Simulation summary

Q: What does HSE06 give for SbCrF6 (space group R-3) (remark: doubtful: it relaxed to a cell whose proportions differ from the given one's by over 8%; without LO-TO splitting)?
A: The highest zone-center phonon is 597 cm⁻¹.

Task: estimate the PBEsol result for W2GaCuO6 (space group R3) ((0001)-plane biaxial strain: +1.6%, cell clamped out of plane) (remark: without LO-TO splitting).
Answer: highest zone-center phonon 601 cm⁻¹

Q: What does HSE06 give for ordered BaHf0.5Zr0.5O3 (space group Fm-3m) (remark: without LO-TO splitting)?
A: The highest zone-center phonon is 822 cm⁻¹.

Q: What does PBEsol give for Ga7Sb5As2 (space group R3m) (at a pressure of 1 GPa) (remark: without LO-TO splitting)?
A: The highest zone-center phonon is 256 cm⁻¹.

Task: estimate the PBEsol result for IrAsTe (space group Pmn2_1) (+1% (100) biaxial strain) (remark: without LO-TO splitting).
Answer: highest zone-center phonon 263 cm⁻¹

Q: What does HSE12s give for AlIr2TaCa (space group I-4m2) (remark: without LO-TO splitting)?
A: The highest zone-center phonon is 334 cm⁻¹.

Q: What does PBEsol give for Ca2SrBr6 (space group P-62m) (remark: without LO-TO splitting)?
A: The highest zone-center phonon is 175 cm⁻¹.

Task: estimate the PBEsol result for ordered Ta0.5Nb1.5Ni (space group Amm2) (-1.6% (100) biaxial strain) (remark: without LO-TO splitting).
Answer: highest zone-center phonon 263 cm⁻¹

Task: estimate the rVV10 result for PtH2Br2 (space group Cmmm) (remark: without LO-TO splitting).
Answer: highest zone-center phonon 1930 cm⁻¹

Task: estimate the PBEsol result for CsK2Cu3As2 (space group R-3m) (remark: without LO-TO splitting).
Answer: highest zone-center phonon 293 cm⁻¹

Q: What does PET-OMat-S (machine-learned potential) give for MoSiGe (space group P3_212) (remark: without LO-TO splitting)?
A: The highest zone-center phonon is 348 cm⁻¹.

Q: What does HSE06 give for VGeO4 (space group I-4) (remark: without LO-TO splitting)?
A: The highest zone-center phonon is 966 cm⁻¹.

Task: estimate the PBEsol result for orthorhombic zinc monoarsenide (at a pressure of 16 GPa) (remark: without LO-TO splitting).
Answer: highest zone-center phonon 313 cm⁻¹

Q: What does PBEsol give for MoCr2Nb2Ta (space group Cmmm) (remark: without LO-TO splitting)?
A: The highest zone-center phonon is 262 cm⁻¹.

Q: What does PET-MAD-S 1.6 (machine-learned potential) give for ordered HgS0.6Te0.4 (space group I-4m2) (remark: without LO-TO splitting)?
A: The highest zone-center phonon is 244 cm⁻¹.

Q: What does r²SCAN give for ordered AgIn0.5Ga0.5S0.5Se1.5 (space group P1) (remark: without LO-TO splitting)?
A: The highest zone-center phonon is 326 cm⁻¹.

Q: What does r²SCAN give for Sr2SiF8 (space group C2/m) (+1% [001] uniaxial strain) (remark: without LO-TO splitting)?
A: The highest zone-center phonon is 808 cm⁻¹.

Q: What does r²SCAN give for zinc gallium telluride (space group P-42m) (keeping the ZnAl2Te4 lattice) (remark: without LO-TO splitting)?
A: The highest zone-center phonon is 227 cm⁻¹.

Task: estimate the rev-vdW-DF2 result for ZnIrBa2N (space group P4/mmm) (-2% [110] uniaxial strain) (remark: without LO-TO splitting).
Answer: highest zone-center phonon 782 cm⁻¹

Task: estimate the r²SCAN result for calcium metagermanate perovskite (space group Pnma) (+1% [001] uniaxial strain, lateral dimensions fixed) (remark: without LO-TO splitting).
Answer: highest zone-center phonon 782 cm⁻¹

Q: What does r²SCAN give for LuBaO6Br (space group P312) (keeping the BaLuO6I lattice) (remark: without LO-TO splitting)?
A: The highest zone-center phonon is 605 cm⁻¹.

Task: estimate the r²SCAN result for CuNi7 (space group Fm-3m) (keeping the Pd7Cu lattice) (remark: without LO-TO splitting).
Answer: highest zone-center phonon 115 cm⁻¹

Task: estimate the r²SCAN result for ordered LiIn0.5Al0.5Se2 (space group I-4) (remark: without LO-TO splitting).
Answer: highest zone-center phonon 362 cm⁻¹

Task: estimate the PET-OMat-S (machine-learned potential) result for Fe2Mn (space group Cmcm) ((100)-plane biaxial strain: +2.4%, cell clamped out of plane) (remark: without LO-TO splitting).
Answer: highest zone-center phonon 249 cm⁻¹

Task: estimate the PBEsol result for Zn2Cd3MgS6 (space group P3m1) (remark: without LO-TO splitting).
Answer: highest zone-center phonon 379 cm⁻¹

Q: What does PBEsol give for TeO2 (space group C2) (-1.5% biaxial strain in the (100) plane) (remark: doubtful: it relaxed to a cell whose proportions differ from the given one's by over 8%; without LO-TO splitting)?
A: The highest zone-center phonon is 724 cm⁻¹.
In the lab, unstrained TeO2 (alpha-TeO2 tetragonal, P41212) shows a highest zone-centre phonon of 784 cm⁻¹ (single crystal, polarized Raman).

Task: estimate the HSE06+D3 result for CSe (space group Pnma) (at a pressure of 1 GPa) (remark: without LO-TO splitting).
Answer: highest zone-center phonon 1101 cm⁻¹

Q: What does r²SCAN give for AuBa2O2F (space group R-3m) (remark: without LO-TO splitting)?
A: The highest zone-center phonon is 587 cm⁻¹.

Q: What does HSE06 give for Pd4W (space group I4/m) (remark: without LO-TO splitting)?
A: The highest zone-center phonon is 228 cm⁻¹.

Q: What does HSE06 give for AuZnSr4 (space group P4/mmm) (remark: without LO-TO splitting)?
A: The highest zone-center phonon is 115 cm⁻¹.

Task: estimate the MACE-MPA-0 (machine-learned potential) result for TaCaBa2Se6 (space group C2/m) (remark: doubtful: it relaxed to a cell whose proportions differ from the given one's by over 8%; without LO-TO splitting).
Answer: highest zone-center phonon 222 cm⁻¹

Task: estimate the PBEsol result for InZr2S4 (space group P2/m) (remark: without LO-TO splitting).
Answer: highest zone-center phonon 343 cm⁻¹